Task: estimate the PBEsol result for wurtzite aluminum nitride in P63mc (-0.5% biaxial strain in the (10-10) plane).
Answer: computed band gap 4.01 eV
In the lab, unstrained AlN (P63mc) shows a band gap of 6.1 eV (direct).

Q: What does LDA give for Cl6 Na1 Pb2 Rb1 in P4/mmm (at 6 GPa)?
A: The computed band gap is 0.98 eV.

Q: What does PBE+D3(BJ) give for Mo2 Se3 Te1 in P3m1 (P3m1 order with 24% unlike pairs)?
A: The computed band gap is 0.57 eV.
Experimentally, Mo2 Se3 Te1 (alloy, P63/mmc) has an optical gap of 1.42 eV (1 layer, photoluminescence peak).

Task: estimate the r²SCAN result for MgCdNF in P3m1 (+3% biaxial strain in the (0001) plane).
Answer: computed band gap 0.00 eV

Q: What does PW91 give for B2 rubidium iodide (-2% biaxial strain in the (001) plane)?
A: The computed band gap is 3.61 eV.
As measured, unstrained RbI (Fm-3m) has a band gap of 6.24 eV (from Wannier series limit, n=1 and 2 lines, optical exciton series).

Task: estimate the PBE0@PBE result for Al1 In1 S3 in R3c (+2% biaxial strain in the (0001) plane).
Answer: computed band gap 3.06 eV

Task: estimate the r²SCAN result for TeSe3 in P4/mmm (+1.6% uniaxial strain along [001]).
Answer: computed band gap 0.00 eV

Q: What does PBEsol give for Cd1 Hg1 Se2 in P-4m2 (at 4 GPa)?
A: The computed band gap is 0.00 eV.

Q: What does HSEsol give for a sheet of SbNbC2 (on the lattice of SbVC2)?
A: The computed band gap is 1.14 eV.

Task: estimate the GW (G₀W₀@PBE) result for SiGe3C4 in P-43m.
Answer: computed band gap 2.41 eV

Task: estimate the HSE06 result for C3 Pb1 Sn2 in P3m1 (remark: doubtful: the pseudopotential, basis or grid may have caused an error).
Answer: computed band gap 1.71 eV

Task: estimate the PBEsol result for CoAgCu6 in P4/mmm.
Answer: computed band gap 0.00 eV